Computed values

According to rSCAN, a 2D form of ordered W0.5Mo0.5Se2 (both in-plane lattice constants changed by +2%) (remark: doubtful) has a hole conductivity effective mass (directional harmonic mean) of 0.483 m₀.
At the HSE06 level, TiGeO4 [F-43m] shows a calculated E_g^dir of 5.939 eV.
According to PBEsol, Na6S5O [P31m] (+1.2% biaxial strain in the (0001) plane) has a calculated VBM–CBM gap of 0.89 eV.
At the PBEsol level, cubic ReO3 [Pm-3m] (initial space group Im-3) shows an electronic DOS in a window of about ±0.4 eV centered on the Fermi energy of 0.225 states/eV per atom and a total-energy difference E − E_Pm-3m of -9.57 meV per atom.
At the PBE level, layered LiCrO2 (remark: not the ground state) shows a magnetization M of 0.75 μ_B/atom.
At the MACE-MPA-0 (machine-learned potential) level, a sheet of MoS2 (+1% uniaxial strain along a shortest lattice vector, other dimensions held) shows an E(ε) − E(0) of 1.422 meV per atom and a uniaxial membrane stress (negative in compression) of 1.510 N/m.
According to r2SCAN, CsBaI3 [Pnma] (-1.5% uniaxial strain along [001]) has a cell parameter a of 9.364 Å, a lattice constant b of 5.361 Å, a cell length c of 20.11 Å, a density of 4.283 g/cm³, a ⟨d_NN⟩ of 3.534 Å and a shortest Ba–X distance (X in the first shell) of 3.412 Å. In experiments on CsBaI3 (phase not stated), the density is 4.8 g/cm³ (single crystal, Eu-doped).
At the r2SCAN level, Sc2Ru3Co3C2 [P-4m2] shows a formation energy per atom of -0.25 eV atom⁻¹.
At the LDA level, ordered Ba0.5Sr0.5TeO3 [Pm] shows a cell parameter a of 4.304 Å, a lattice constant b of 5.844 Å, a cell length c of 6.842 Å, a density of 5.776 g/cm³, a ⟨d_NN⟩ of 2.033 Å and an interaxial angle β in the conventional cell of 105.8 °.
At the optB88-vdW level, WReS2Se2 [P-6m2] (at 6 GPa) shows a magnetization M of 0.08 μ_B/atom.
According to rev-vdW-DF2, MoO3 [Cmcm] (remark: doubtful: the gap is so narrow that the bands may be crossed or inverted) has a calculated E_g^dir of 0.897 eV. Experiment gives MoO3 (orthorhombic alpha-MoO3, Pnma) a smallest direct gap of 3.2 eV (nanostructure, diffuse reflectance spectroscopy).
According to PBE, ScCoB4 [Pbam] has a mean atomic volume of 8.7 A^3/atom.